Crystal & Space group & Case & Theory & Remark & Result & experiment \\
\hline
claudetite (As2O3) & P21/c & - & RPBE & it relaxed far from the starting structure & calculated least direct gap 4.37 eV & band gap 4.0 eV (monoclinic) \\
CdCl2-type nickel dichloride & - & - & optB88-vdW & - & volume 19.8 Å³/atom & volume 20.31 Å³/atom (diffraction) \\
skutterudite cobalt triantimonide & - & - & revPBE & - & elastic constant C33 173 GPa; elastic constant C44 48.3 GPa; elastic constant C66 48.3 GPa & - \\
Mn15Si26 & I-42d & - & r2SCAN+rVV10 & - & volume 11.6 Å³/atom & volume 12.18 Å³/atom (diffraction) \\
bromargyrite (silver(I) bromide) & - & at the r2SCAN+D4 geometry & r2SCAN meta-GGA & of the electrons alone, at long wavelengths & refractive index 2.30; birefringence 0.000 & refractive index 2.253 (bromargyrite (halite type), at 589 nm) \\
cubic zirconium oxide & Fm$\bar{3}$m & - & DFT (PBEsol) & - & volume 10.8 Å³/atom & volume 11.34 Å³/atom (diffraction) \\
tetragonal neodymium orthovanadate & - & - & r2SCAN0 & the highest of several in any direction & LO phonon at Γ 1000 cm⁻¹ & - \\
cubic beryllium telluride (BeTe) & F$\bar{4}$3m & - & r2SCAN+rVV10 & - & volume 22.4 Å³/atom & - \\
monoclinic orthophosphoric acid (H$_{3}$PO$_{4}$) & P2$_{1}$/c & - & r2SCANh & - & energy of formation -1.63 eV/atom & formation enthalpy -1266.9 kJ/mol (monoclinic, 298 K) \\
columbite calcium metaniobate & - & - & HSE06 hybrid DFT & - & lattice constant a 14.981 Å; lattice constant b 5.826 Å; lattice constant c 5.196 Å & a = 14.94, b = 5.73, c = 5.22 Å (single crystal, single-crystal X-ray photographs, on the paper's own axes) \\
marcasite-type ruthenium diantimonide & Pnnm & single point on the r2SCAN geometry & CAM-B3LYP & - & calculated band gap 2.93 eV & band gap 0.3 eV (powder, 300 K, thermal activation of conductivity) \\
L21 SnHfNi$_{2}$ & - & - & HSE06+D3 & - & volume 14.5 Å³/atom & volume 15.19 Å³/atom (diffraction) \\
orthorhombic PdGd & Cmcm & - & DFT (PBEsol) & - & lattice constant a 3.719 Å; lattice constant b 10.525 Å; lattice constant c 4.503 Å & a = 3.736, b = 10.55, c = 4.548 Å (diffraction, on the paper's own axes) \\
orthorhombic Y-211 (BaY$_{2}$CuO$_{5}$) & Pnma & - & r2SCAN+U & in its own antiferromagnetic order & net moment 0.00 μB/atom & - \\
orthorhombic strontium metaplumbate & - & - & RPBE & - & calculated least direct gap 0.78 eV & band gap 1.76 eV (optical) \\
CoFe2O4 & Imma & - & DFT (PBEsol) & - & energy of formation -1.18 eV/atom & CoFe2O4 (Fd-3m): formation enthalpy -1087.8 kJ/mol \\
tetragonal Au$_{2}$Lu & I4/mmm & - & r2SCAN0 & - & energy of formation -0.93 eV/atom & - \\
pyrochlore Ta$_{2}$Sn$_{2}$O$_{7}$ & - & - & PBE+D3 & - & calculated least direct gap 1.64 eV & - \\
hcp Cd & P63/mmc & - & B3LYP & - & Debye temperature 154 K & Debye temperature 168 K (from elastic constants) \\
tetragonal Hg$_{6}$Cs$_{2}$S$_{7}$ & P4$_{2}$nm & after r2SCAN+rVV10 structural relaxation & HISS & - & calculated least direct gap 1.91 eV & band gap 1.64 eV (direct) \\
Mn2ZnAs2 & P-3m1 & - & DFT (PBEsol) & - & volume 16.7 Å³/atom & volume 19.13 Å³/atom (diffraction) \\
monoclinic Cu$_{3}$KS$_{2}$ & C2/m & - & revPBE+D3 & - & volume 16.7 Å³/atom & volume 18.23 Å³/atom (diffraction) \\
double perovskite WCoBa$_{2}$O$_{6}$ & - & - & r2SCAN, with PBEsol+U's ε∞ & - & static permittivity 23.5 & Ba(Co0.5W0.5)O3 (alloy, Fm-3m): static permittivity 19 (ceramic, microwave frequency) \\
orthorhombic lithium metagermanate (Li$_{2}$GeO$_{3}$) & Cmc2$_{1}$ & - & BEEF-vdW & - & bulk modulus 70 GPa & - \\